Simulation summary

Crystal	Space group	Case	Functional	Remark	Result	experimental value
trigonal ordered Ge₀.₆₂₅Si₀.₃₇₅	P3m1, No. 156	ε_[0001] = -2.4%, uniaxial	GFN1-xTB (tight binding)	-	strain energy 5.224 meV atom⁻¹; uniaxial stress σ (positive in tension) -2.976 GPa	-
trigonal AgBr₂K	P3̄m1, No. 164	-	rSCAN	-	calculated direct band gap 2.894 eV	-
Mg2ZnO3	P-3m1	-0.8% biaxial strain in the (0001) plane	rigid-ion Morse (force field)	-	volume per atom 9.3 Å^3/atom	-
trigonal C₅GeSn₆	P31m, No. 157	-	MACE-MPA-0 (machine-learned potential)	-	Hill-averaged shear modulus GH 43.04 GPa; E_Hill 114.2 GPa; C11 173.5 GPa; C12 89.88 GPa; C13 70.08 GPa; C33 178.5 GPa	-
tetragonal CoF₆K₂Ni	P4/mmm, No. 123	-	PBEsol	doubtful: the run may have ended in a false, metastable or unconverged electronic or spin state	lattice parameter along the a axis 4.007 angstrom; cell parameter along the c axis 8.062 angstrom; ρ 3.975 g/cc; nearest-neighbor distance averaged over all atoms 2.165 angstrom; shortest Co–neighbor distance in the first coordination shell 2.003 angstrom; first-shell Co bond distance (max.) 2.026 angstrom	-
orthorhombic CuInO	Cmme, No. 67	-	PBE	-	lattice parameter along the a axis 6.038 angstrom; cell parameter along the b axis 8.358 angstrom; cell parameter along the c axis 4.461 angstrom; ρ 5.734 g/cc; nearest-neighbor distance averaged over all atoms 2.025 angstrom	-
GaSb₃Se₄Te₂	-	isolated sheet, biaxial in-plane strain ε = +3%	GLLB-SC	-	calculated band-gap energy 0.92 eV	-
monoclinic ordered Hf₀.₅Ti₀.₅S₂	Pc, No. 7	-	MACE-MPA-0 (machine-learned potential)	-	formation enthalpy -1.27 eV/atom	-
rhombohedral S₂Se₃TeZr₃	R3, No. 146	lattice parameters set to Pt₃TeSe₃S₂ values	PBEsol	-	nearest-neighbor distance averaged over all atoms 2.550 angstrom; average distance from the Zr site to its 6 nearest neighbors 2.598 angstrom	-
Fe4CoPdNi2	Amm2	-	PET-OMat-S (machine-learned potential)	-	Hill-averaged shear modulus GH 52.32 GPa; E_Hill 140.7 GPa	-
CuAlCl4	Cmmm	at 6 GPa	GW (G₀W₀@PBE)	-	calculated band-gap energy 3.08 eV	CuAlCl4 (P-42c) at ambient pressure: optical gap = 4.39 eV (powder, diffuse reflectance)
InS	Pnnm	-	PBE	-	calculated band-gap energy 1.52 eV	band gap = 1.9 eV (orthorhombic)
orthorhombic ClCsI₂Pb	Pmmm, No. 47	-	revTPSS	doubtful: it includes the strain energy of another functional's geometry	formation enthalpy -1.24 eV/atom	-
Ge₅Pb₃S₃Se₅	-	isolated sheet	optB88-vdW	-	average electron effective mass 0.48 m0	-
cubic C₃GeSi₄	P4̄3m, No. 215	ε_[111] = -0.5%, uniaxial	SevenNet-l3i5 (machine-learned potential)	-	volume per atom 12.8 Å^3/atom	-
Sr2AlNbO6	P4/mmm	-	PET-OMat-S (machine-learned potential)	-	volume per atom 12.5 Å^3/atom	-
orthorhombic AsClGa₂	Pmn2₁, No. 31	+2% biaxial strain parallel to (001)	PBEsol	doubtful	average electron effective mass 0.22 m0	-
rhombohedral ordered GeZr₀.₅Ti₀.₅O₃	R3m, No. 160	ε_[0001] = +2.4%, uniaxial	PBEsol	-	strain energy 2.144 meV atom⁻¹; uniaxial stress σ (positive in tension) 2.446 GPa	-
BiSbTe3	-	sheet, -1.5% biaxial strain in its plane	PBE+D3(BJ)	-	electron affinity (EA) 4.05 eV	-
HfSe₂	-	isolated sheet	PBEsol	-	average two-dimensional elastic modulus E2D 70.04 N/m	-
ZrNbF6	Fm-3m	-	PBE	-	volume per atom 18.2 Å^3/atom	-
β-O₇Si₂Y₂	-	-	r2SCAN+D3(BJ)	without LO-TO splitting	top zone-centre optical mode 1088 cm-1	-
rutile GeO₂	P4₂/mnm, No. 136	+1% biaxial strain parallel to (001)	PBEsol	without LO-TO splitting	top zone-centre optical mode 799 cm-1	unstrained GeO2 (rutile-type, P42/mnm): highest zone-centre phonon = 873 cm⁻¹ (300 K, micro-Raman spectroscopy)
tetragonal KNb₂O₆Sc	P4/mmm, No. 123	-	PBEsol	-	formation enthalpy -2.47 eV/atom	-
RbPbI2Br	Pmmm	at 8 GPa	SCAN	-	average electron effective mass 0.22 m0	-
SnGeO4	Pmn21	+2.25% shear strain between [001] and [100]	PET-OMAD-S (machine-learned potential)	-	strain energy 1.658 meV atom⁻¹; shear stress 2.189 GPa	-
rhombohedral KLaSTe	R3m, No. 160	-	LDA	-	average electron effective mass 0.57 m0	-
cubic Cd₃F₈Sr	Pm3̄m, No. 221	pressurized to 6 GPa	LDA (VWN)	-	calculated direct band gap 3.539 eV	-
KLiO8Cl2	R-3m	at 5 GPa	PET-MAD-S 1.6 (machine-learned potential)	-	volume per atom 11.4 Å^3/atom	-
monoclinic FeMn₃Te₄	C2/m, No. 12	-	PBE	-	formation enthalpy -0.06 eV/atom	-
rhombohedral GaO₆Sc₃	R32, No. 155	ordered, space group R32, 38% unlike pairs	PBE	-	volume per atom 11.5 Å^3/atom	-
B3 BeS	-	-	PBE	-	lattice parameter along the a axis 4.877 angstrom; ρ 2.352 g/cc; nearest-neighbor distance averaged over all atoms 2.112 angstrom; shortest Be–neighbor distance in the first coordination shell 2.112 angstrom; first-shell Be bond distance (max.) 2.112 angstrom	a = 4.87 Å (zinc blende (B3), powder, 300 K, energy-dispersive x-ray diffraction), density = 2.36 g/cm³ (ZnS type)